Simulation summary

compound	symmetry	case	theory	result	measured
TiSb (titanium antimonide)	P2₁3, No. 198	-	r2SCAN	V/N 19.6 Å³/atom	TiSb (P63/mmc): volume 22.91 Å³/atom (diffraction)
ZrTa2W8	C2/m	-	HISS	D(E) averaged from about 0.4 eV below to about 0.4 eV above EF 0.417 states/eV per atom	-
Pb₂Mg₆Se₄Te₃S	Fmm2, No. 42	-	r2SCAN	V/N 31.2 Å³/atom	-
Zr2CrWTa4C8	P-1	+3% biaxial strain in the (001) plane	vdW-DF-cx	D(E) averaged from about 0.4 eV below to about 0.4 eV above EF 0.374 states/eV per atom; spin polarization near the Fermi level 4.31 %; maximum site-projected spin moment 2.219 μB	-